DFT results

Task: estimate the DFT (r2SCAN) result for MnCo2Ga4 in R-3m.
Answer: highest magnetic moment on any atom 3.29 μB, saturation magnetization 0.00 T, modulus of the electron spin polarization P(EF) 0.00 % and energetic preference for ferromagnetism over the lowest-lying alternative ordering -22 meV per magnetic atom

Q: What does DFT (r2SCAN) give for GaRuO4 in Cmmm?
A: The highest magnetic moment on any atom is 1.51 μB, the saturation magnetization is 0.00 T, the modulus of the electron spin polarization P(EF) is 0.00 % and the energetic preference for ferromagnetism over the lowest-lying alternative ordering is -31 meV per magnetic atom.

Task: estimate the DFT (r2SCAN) result for CeIr2Sn2 in P4/nmm (remark: the magnetic order is undecided).
Answer: highest magnetic moment on any atom 0.98 μB, saturation magnetization 0.00 T, modulus of the electron spin polarization P(EF) 0.00 % and energetic preference for ferromagnetism over the lowest-lying alternative ordering -1 meV per magnetic atom

Q: What does DFT (r2SCAN) give for Ba2HfIrO6 in Fm-3m?
A: The highest magnetic moment on any atom is 0.45 μB, the saturation magnetization is 0.09 T, the modulus of the electron spin polarization P(EF) is 100 % and the energetic preference for ferromagnetism over the lowest-lying alternative ordering is 28 meV per magnetic atom.

Q: What does r2SCAN+U give for NaYMnWO6 in P21?
A: The highest magnetic moment on any atom is 4.16 μB, the saturation magnetization is 0.00 T and the energetic preference for ferromagnetism over the lowest-lying alternative ordering is -4 meV per magnetic atom.

Q: What does DFT (r2SCAN) give for FeCo4Ga in P3m1?
A: The highest magnetic moment on any atom is 3.00 μB, the saturation magnetization is 1.67 T, the modulus of the electron spin polarization P(EF) is 58 % and the energetic preference for ferromagnetism over the lowest-lying alternative ordering is 83 meV per magnetic atom.

Q: What does DFT (r2SCAN) give for NdFe2Ge2 in I4/mmm (remark: 4f moments left out)?
A: The highest magnetic moment on any atom is 2.82 μB, the saturation magnetization is 0.71 T, the modulus of the electron spin polarization P(EF) is 28 % and the energetic preference for ferromagnetism over the lowest-lying alternative ordering is 22 meV per magnetic atom.
Experiment gives it a saturation moment per atom of 0.64 μB (in a saturating field, along c, 2 K, SQUID magnetisation at 55 kOe).

Q: What does r2SCAN+U give for Cu2FeO4 in Imma?
A: The highest magnetic moment on any atom is 3.98 μB, the saturation magnetization is 0.00 T and the energetic preference for ferromagnetism over the lowest-lying alternative ordering is -35 meV per magnetic atom.